{"compound": "BiMg2SbN4", "space_group": "No. 31", "method": "GW (G0W0 from PBEsol)", "calculated lowest direct bandgap [eV]": 2.481}
{"compound": "Fe5Co2Ni", "space_group": "I4/mmm", "method": "PET-OMat-S (machine-learned potential)", "volume [Å^3/atom]": 12}
{"compound": "Ga3Co4Fe", "space_group": "No. 166", "method": "GGA-PBEsol", "magnetization M [Bohr magnetons per atom]": 0.6}
{"compound": "rhodplumsite (Pb2Rh3S2)", "system": "(0001) in-plane biaxial strain of -0.8%", "method": "r²SCAN", "(0001) out-of-plane strain [%]": 0.745}
{"compound": "Pd2Ni2GeTa", "space_group": "P4mm", "method": "r²SCAN", "volume [Å^3/atom]": 14}
{"compound": "Ga7N3P3As", "space_group": "No. 44", "method": "HSE", "calculated lowest direct bandgap [eV]": 0.636}
{"compound": "AlCu2AgTe4", "space_group": "No. 121", "method": "r2SCAN+rVV10", "formation enthalpy [eV atom⁻¹]": -0.2}
{"compound": "Nb2Se3", "space_group": "No. 11", "method": "GFN1-xTB (tight binding)", "volume [Å^3/atom]": 18, "experimental value": "volume 20.02 Å³/atom (diffraction)"}
{"compound": "Ti5Co", "space_group": "P4/mmm", "method": "GGA-PBEsol", "elastic constant C13 [GPa]": 109.0, "elastic constant C33 [GPa]": 153.9, "elastic constant C44 [GPa]": 69.31, "maximum spin magnetic moment on a single atom [μB]": 0.341, "νH": 0.328, "polycrystalline longitudinal sound velocity [km s⁻¹]": 6.081}
{"compound": "Ta2TiS2Se4", "space_group": "No. 156", "method": "MS2", "remark": "doubtful: it includes the strain energy of another functional's geometry", "formation enthalpy [eV atom⁻¹]": -1.0}
{"compound": "Cu7V", "space_group": "No. 225", "method": "GGA-PBEsol", "elastic constant C44 [GPa]": 83.51, "maximum spin magnetic moment on a single atom [μB]": 2.040, "νH": 0.359, "polycrystalline longitudinal sound velocity [km s⁻¹]": 5.086, "transverse sound velocity vt of the polycrystalline aggregate [km s⁻¹]": 2.388, "θD from the mean sound velocity [K]": 351.5}
{"compound": "Sr2MoCdO6", "space_group": "Fm-3m", "method": "GGA-PBEsol", "conduction-band effective mass [m₀]": 2.02}